Simulation summary

According to G0W0 from r2SCAN, pyrochlore thulium dititanate (remark: 4f levels left out) has a bandgap calculated with G0W0 of 4.68 eV.
According to G0W0 from r2SCAN, scheelite-type calcium molybdenum oxide (space group I41/a) has a bandgap calculated with G0W0 of 5.68 eV. When it is measured, the band gap is 3.79 eV (tetragonal scheelite, powder, UV-vis diffuse reflectance).
According to G0W0 from r2SCAN, HgWO4 (space group C2/c) has a bandgap calculated with G0W0 of 4.08 eV.
According to G0W0 from r2SCAN, GaSc3O6 (space group R-3) has a bandgap calculated with G0W0 of 7.14 eV.
According to G0W0 from r2SCAN, HgCd2Te3 (space group Cc) has a bandgap calculated with G0W0 of 1.04 eV.
At the G0W0 from r2SCAN level, AlGaSb2 (space group P-4m2) shows a bandgap calculated with G0W0 of 1.26 eV.
According to G0W0 from r2SCAN, BeHgS2 (space group I-42d) has a bandgap calculated with G0W0 of 2.82 eV.
According to G0W0 from r2SCAN, ThGeO4 (thorium orthogermanate) (space group I41/amd) (against: GaAs) has a bandgap calculated with G0W0 of 6.73 eV.
At the G0W0 from r2SCAN level, LiC6O5N2H5 (space group P21/m) shows a bandgap calculated with G0W0 of 5.49 eV.
At the G0W0 from r2SCAN level, zinc orthosilicate phase II (atoms: as cut) shows a bandgap calculated with G0W0 of 5.68 eV. Experiment gives Zn2SiO4 (willemite, R-3) a band gap of 5.4 eV.
At the G0W0 from r2SCAN level, SnAu3P7 (space group P21/m) shows a bandgap calculated with G0W0 of 0.34 eV.
At the G0W0 from r2SCAN level, Mg3Te2Se (space group Cmc21) shows a bandgap calculated with G0W0 of 4.15 eV.
At the G0W0 from r2SCAN level, Mg2Si2As3P (space group C2) shows a bandgap calculated with G0W0 of 2.11 eV.
According to G0W0 from r2SCAN, CdMg5O6 (space group C2/m) has a bandgap calculated with G0W0 of 5.68 eV.
According to G0W0 from r2SCAN, Rb2WO4 (dirubidium tungstate) (space group C2/m) has a bandgap calculated with G0W0 of 7.40 eV.
At the G0W0 from r2SCAN level, Ca2Cl3F (space group C2/m) shows a bandgap calculated with G0W0 of 8.37 eV.
At the G0W0 from r2SCAN level, Sc3Si6N11 (space group P4bm) (atoms: as cut) shows a bandgap calculated with G0W0 of 4.25 eV.
According to G0W0 from r2SCAN, CdMgS2 (space group I-42d) has a bandgap calculated with G0W0 of 3.86 eV.
At the G0W0 from r2SCAN level, Mg4Te3Se (space group P-4m2) shows a bandgap calculated with G0W0 of 3.95 eV.
According to G0W0 from r2SCAN, PbCaSr (space group Pnma) has a bandgap calculated with G0W0 of 0.72 eV.
According to G0W0 from r2SCAN, tetradymite Bi2Te2S has a bandgap calculated with G0W0 of 0.73 eV. Measurements on it find a band gap of 0.22 eV (polycrystal, from the Seebeck coefficient against temperature).
At the G0W0 from r2SCAN level, C6Te2F12 (space group P21/c) shows a bandgap calculated with G0W0 of 4.83 eV.
According to G0W0 from r2SCAN, Ta3LiO8 (space group C2/c) has a bandgap calculated with G0W0 of 5.37 eV.
According to G0W0 from r2SCAN, Ga2HgS2 (space group R-3m) has a bandgap calculated with G0W0 of 2.45 eV.